GaN (P42/mnm, No. 136) by hybrid DFT (HSE06) -> calculated min. direct gap 3.19 eV, calculated Eg^SOC 3.19 eV; vs lab value: GaN (wurtzite, P63mc): band gap 3.4 eV (optical)
ZnGeMoO6 (P42nm, No. 102) by hybrid DFT (HSE06) -> calculated VBM–CBM gap 2.89 eV
Nb5Ge4 (Pnma, No. 62) by DFT (r2SCAN) -> density 8.31 g/cm³, signed distance to the hull of all other phases (positive above) 49 meV per atom, cohesive energy (E_coh) 5.74 eV/atom, density of states at the Fermi energy 0.57 per eV per atom
Si4O5(BO3)2 (P1) by r2SCAN+rVV10 -> elastic shear modulus 22 GPa, Young's modulus 51 GPa
NiAlCrO4 (Imma, No. 74) by r2SCAN+U -> highest magnetic moment on any atom 2.44 Bohr magnetons, saturation magnetization 0.17 T, energy of the lowest non-ferromagnetic order relative to the ferromagnetic state -45.5 meV per magnetic atom
Ni2CuAl3 (P-3m1) by DFT (r2SCAN) -> magnetic moment 0.00 μ_B/atom
ordered Zr0.8Ti0.2C (R-3m, No. 166) by DFT (r2SCAN) -> E_form -0.96 eV/atom
CeZr2N4 (C2/m, No. 12) by DFT (r2SCAN) -> average volume per atom 13.2 Å^3/atom
SrLuCuS3 (Cmcm), (130) surface by DFT (r2SCAN) -> valence band maximum below the vacuum level 4.23 eV
SrCaZr10Bi2N5 (Imm2, No. 44) by DFT (r2SCAN) -> elastic shear modulus 51 GPa, Young's modulus 130 GPa
InAlO3 (P63/mmc) by DD-r2SCANH with spin-orbit coupling -> calculated VBM–CBM gap 5.44 eV
Ag21Cu3Si7BO32 (R3) by DFT (r2SCAN) -> density 6.57 g/cm³, signed distance to the hull of all other phases (positive above) 66 meV per atom, cohesive energy (E_coh) 4.35 eV/atom, density of states at the Fermi energy 0.31 per eV per atom
FeIrAl2 (Fm-3m, No. 225) by DFT (r2SCAN) -> highest magnetic moment on any atom 1.21 Bohr magnetons, saturation magnetization 0.00 T, abs(P(EF)) 0.00 %, energy of the lowest non-ferromagnetic order relative to the ferromagnetic state -55 meV per magnetic atom
MnFeCo2 (Fm-3m) by DFT (r2SCAN) -> average volume per atom 11.5 Å^3/atom
Cu4Zr3Te6 (001) surface (C2/m, No. 12) by r2SCAN+rVV10 -> work function φ 4.31 eV
PbSn3Nb4O12F4 (P2/c, No. 13) by r2SCAN+rVV10 -> E_form -2.60 eV/atom
Zr2AuN (10-10) surface (P63/mmc, No. 194) by DFT (r2SCAN) -> work function φ 3.64 eV
Ti2WC3 (P63/mmc, No. 194), non-spin-polarized by DFT (r2SCAN) -> density 8.39 g/cm³, cohesive energy (E_coh) 7.28 eV/atom, density of states at the Fermi energy 0.308 per eV per atom
Ca6Cd2As2S5 (R-3m) by r2SCAN+rVV10 -> E_form -1.87 eV/atom
MgSnF6 (P-31c, No. 163) by r2SCAN+rVV10 -> electron density-of-states effective mass 0.63 m0, hole DOS mass 24.34 m0, minimum interband spacing to the next-higher band over near-edge electron states 1.09 eV, lightest principal electron mass 0.62 m0, largest principal value of the conduction-band effective mass tensor 0.65 m0, energy of the lowest opposite-spin conduction state above the conduction band minimum 0.00 eV
MgZr12Al3 (P4/mmm, No. 123) by DFT (r2SCAN) -> average volume per atom 21.3 Å^3/atom
Zr6Ni7Sn6 (P-4m2, No. 115) by DFT (r2SCAN) -> average volume per atom 18.3 Å^3/atom
ErZnSi (P63/mmc, No. 194) by DFT (r2SCAN) -> density 7.64 g/cm³, signed distance to the hull of all other phases (positive above) 12 meV per atom, density of states at the Fermi energy 0.43 per eV per atom
TaNiPt2 (112) surface (I4/mmm, No. 139), non-spin-polarized by DFT (r2SCAN) -> work function φ 5.07 eV
Al2SnO5 (Cmcm) by DFT (r2SCAN) -> density 4.79 g/cm³, signed distance to the hull of all other phases (positive above) 98 meV per atom, cohesive energy (E_coh) 5.75 eV/atom
CsHf12B27 (P-3m1, No. 164) by DFT (r2SCAN) -> density 8.45 g/cm³, signed distance to the hull of all other phases (positive above) 62 meV per atom, cohesive energy (E_coh) 7.01 eV/atom, density of states at the Fermi energy 0.11 per eV per atom
Lu2ZnSe4 (Pnma, No. 62) by r2SCAN+rVV10 -> average volume per atom 25.5 Å^3/atom
Li2Y2Ge3 (Cmcm, No. 63) by DFT (r2SCAN) -> magnetic moment 0.00 μ_B/atom
KLaFe4Co2 (Amm2, No. 38) by DFT (r2SCAN) -> average volume per atom 18.7 Å^3/atom
RbTa7Mo2N10 (P-6m2, No. 187) by DFT (PBEsol) -> compression modulus 296 GPa
CaMgB4 (Cmmm, No. 65) by DFT (r2SCAN) -> E_form -0.20 eV/atom
MnFe3N4 (111) surface (P-43m, No. 215), slab: large by DFT (r2SCAN) -> COOH adsorption energy (r2SCAN) -1.65 eV, HCOO adsorption energy (r2SCAN) -2.40 eV, adsorption energy of COOH relative to that of HCOO at the r²SCAN level 0.75 eV